Computed values

PBEsol gives Ga1 In1 O4 Zn1 (#160) (-1.2% uniaxial strain along [0001]) (remark: doubtful: the differences between the cells may be largely numerical noise or rounding) a me* of 0.19 m₀. Measurements on unstrained Ga1 In1 O4 Zn1 (amorphous) find an electron mass of 0.34 m_e.
revTPSS predicts that rock-salt BaS (#225) has an atomic volume of 33.0 Å^3/atom. Measurements on it find a volume of 32.58 Å³/atom (diffraction).
SevenNet-0 (machine-learned potential) predicts that Cl6 Cs1 Rb1 Ti1 (#216) has a ΔHf of -1.92 eV per atom.
PBEsol gives Br6 Cs2 Se1 (#225) (+0.5% biaxial strain in the (001) plane) a calculated density of 4.474 g/cc, a mean nearest-neighbour (NN) spacing of 2.844 angstrom, a minimum first-shell coordination distance d_min of Br of 2.576 angstrom, a maximum first-shell bond length around bromine of 2.578 angstrom and a strain along the (001) plane normal of -0.447 %.
PBE gives Ge1 Mo1 Si3 W1 (#38) (-2.25% uniaxial strain along [010]) a calculated band gap Eg of 0.00 eV.
r2SCAN gives Ni2AsBr (P-4m2) (+2.4% uniaxial strain along [100]) a calculated band gap Eg of 0.00 eV.
r2SCAN gives N2 V1 W1 (#156) (+1.8% shear strain between [1-100] and [11-20]) a density of states within about 0.2 eV of the Fermi energy of 0.626 states/eV per atom, an energy relative to the unstrained structure of 0.858 meV/atom and a tangential stress of 1.323 GPa.
r2SCANh predicts that Hf1 K1 La1 O6 Ti1 (#25) (+2.4% biaxial strain in the (100) plane) has a calculated Eg^dir of 4.110 eV.
r2SCAN predicts that Bi1 Sb1 Te3 (#160) (remark: doubtful: the k-mesh, or the interpolation on it, may be too coarse) has a density of states within about 0.2 eV of the Fermi energy of 0.437 states/eV per atom.
rev-vdW-DF2 predicts that Pt1 S2 Se2 Sn1 (#10) (remark: doubtful: it includes the strain energy of another functional's geometry) has a ΔHf of -0.45 eV per atom.
LDA predicts that BN (Fm-3m) has a bulk modulus of 413 GPa. In the lab, BN (cubic, F-43m) shows a bulk modulus of 369 GPa.
PBEsol gives Al1 Co1 Nb1 Ru1 (#99) (-1.6% biaxial strain in the (001) plane) a softest optical mode frequency at q = 0 (negative if unstable) of 166.3 cm⁻¹.
SevenNet-l3i5 (machine-learned potential) predicts that B2 Co1 Fe1 (#11) has an atomic volume of 7.9 Å^3/atom.
PBE gives Ag3 K2 Na3 Se4 (#8) (-2% biaxial strain in the (001) plane) an atomic volume of 28.2 Å^3/atom.
PBE+D3(BJ) gives AgGaSSe (P-6m2) a calculated density of 5.073 g/cc, a mean nearest-neighbour (NN) spacing of 2.413 angstrom, a lattice parameter along the a axis of 3.897 angstrom, a lattice parameter c of 14.37 angstrom and an average distance from the Ag site to its 4 nearest neighbors of 2.474 angstrom.
PBEsol predicts that Bi1 Cu1 Te2 (#160) has a ΔHf of 0.06 eV per atom. Experiment gives Bi1 Cu1 Te2 (phase not stated) a formation enthalpy of -61.3 kJ/mol, or -0.159 eV/atom (298 K, EMF).